| compound | symmetry | case | functional | remark | result | experiment |
|---|---|---|---|---|---|---|
| SnPbGe2Te6 | P312 | - | r2SCAN+rVV10 | - | lattice constant a 7.232 Å; lattice parameter c 7.369 Å; crystallographic density D_x 6.153 g/cm3; mean NN distance 2.659 Å; minimum first-shell distance around Te 2.582 Å; maximum distance from Te to its first-shell neighbors 2.582 Å | - |
| NaSiH | P21/m | - | r²SCAN | - | lowest q = 0 optical phonon frequency ν_opt (minus sign if imaginary) 131.5 1/cm | - |
| Hf3NbC4 | Cmmm | - | LDA | - | V/N 12 Å3/atom | - |
| Sr2ZnO2Br2 | C2/m | - | PBEsol | - | static dielectric constant ε_0 12 | - |
| RbK2ScBr6 | R3 | - | vdW-DF2 | - | V/N 39 Å3/atom | - |
| c-Zr3N4 | I-43d | biaxially strained by +1% in the (110) plane, cell otherwise fixed | AM05 | - | calculated VBM–CBM gap 0.7 eV | unstrained Zr3N4 (cubic (c-Zr3N4), I-43d): band gap 1.6 eV |
| chalcopyrite CdGeAs2 | - | uniaxial [110] strain of -1.5% | AM05 | - | strain energy 1.485 meV atom⁻¹; uniaxial stress σ (positive in tension) -1.200 GPa | - |
| Ga2Al2P3Sb | P3m1 | - | HSE06 | - | electron effective mass 0.17 mₑ | - |
| Cr2Ru | Fd-3m | - | PBEsol | - | V/N 12 Å3/atom | - |
| SrPtCu | P-6m2 | - | vdW-DF-C09 | - | DOS near E_F (about ±0.2 eV) 0.358 states/eV per atom; mean carrier speed at the Fermi energy 7.056 10⁵ m/s | - |
| BaZrN2 | R-3m | - | PBEsol | - | calculated VBM–CBM gap 0.0 eV | BaZrN2 (P4/nmm): band gap 1.97 eV (polycrystal, optical absorption edge) |
| PdNiSn4 | R-3m | lattice fixed to that of CoNiSn4 | LDA | - | DOS near E_F (about ±0.2 eV) 0.367 states/eV per atom | - |
| body-centered tetragonal In | - | - | LDA | - | V/N 25 Å3/atom | volume 26.02 Å³/atom (diffraction) |
| La2Ir2Ni | Immm | - | v2-sregTM | - | DOS near E_F (about ±0.2 eV) 0.508 states/eV per atom | - |
| MgYAu2 | P4/mmm | - | HSEsol | - | V/N 20 Å3/atom | - |
| Mg3Zn3GeSe8 | C2/m | - | SevenNet-0 (machine-learned potential) | without LO-TO splitting | ω_max(Γ) 266 1/cm | - |
| NbWAu2 | Pmmm | lattice fixed to that of NbWIr2 | OFR2 | - | DOS near E_F (about ±0.2 eV) 0.918 states/eV per atom; mean carrier speed at the Fermi energy 3.819 10⁵ m/s | - |
| MgCO3 | P321 | uniaxial [0001] strain of +2% | evGW0@r2SCAN | - | calculated smallest direct gap 9.078 eV | - |
| ordered GaTe0.5Se0.5 | R3m | - | rev-vdW-DF2 | - | C33 31.01 GPa; C44 9.54 GPa; isotropic Poisson ratio (VRH) 0.246 | - |
| Ca6PtAg | Amm2 | uniaxial [010] strain of +2.25% | PET-OMAD-S (machine-learned potential) | - | V/N 31 Å3/atom | - |
| Ca3Ni2O5 | Immm | - | r²SCAN | - | crystallographic density D_x 4.496 g/cm3; mean NN distance 2.015 Å; lattice constant a 3.265 Å; b lattice parameter 3.700 Å; lattice parameter c 19.42 Å; average Ni-site bond length (4 nearest neighbors) 1.866 Å | - |
| B4P2NSb | P-4m2 | - | HSE06 | without LO-TO splitting | ω_max(Γ) 869 1/cm | - |
| Li3Sc3Ag3Al2Ga | Imm2 | (001) biaxial strain, ε = +0.5% | PBEsol | - | lowest q = 0 optical phonon frequency ν_opt (minus sign if imaginary) 70.39 1/cm | - |
| BaMgBiF | P4/nmm | -2% biaxial strain in the (001) plane | HSE06 | - | calculated smallest direct gap 1.537 eV | unstrained BaMgBiF (LaOAgS-type (1111) tetragonal, P4/nmm): band gap 0.9 eV (powder, diffuse reflectance) |
| ordered Zr2.5Ti0.5Si2 | P4/m | - | PBEsol | - | V/N 18 Å3/atom | - |
| Mo3Ru4Al | Cmmm | - | r²SCAN | - | E_f -0.2 eV per atom | - |
| Zn5SSe4 | R3m | +2.4% biaxial strain in the (11-20) plane | HSE06 | - | calculated VBM–CBM gap 2.2 eV | ZnS0.2Se0.8 (P63mc): band gap 2.84 eV (nanostructure, UV-vis absorption edge) |
| NbZn2Ag | P4/mmm | - | PET-OMAD-S (machine-learned potential) | - | bulk modulus K 130 GPa | - |
| PtSb2 | Fm-3m | - | optB86b-vdW | - | DOS near E_F (about ±0.2 eV) 0.342 states/eV per atom | - |
| IrCu3 | P63/mmc | - | LDA | - | DOS near E_F (about ±0.2 eV) 0.907 states/eV per atom | - |
| SnPb4S2Te3 | Cm | - | N12-SX | - | calculated smallest direct gap 0.777 eV | - |
| ZrTa3Si2Ge2Te4 | Fmm2 | - | HSE12s | - | calculated VBM–CBM gap 0.0 eV | - |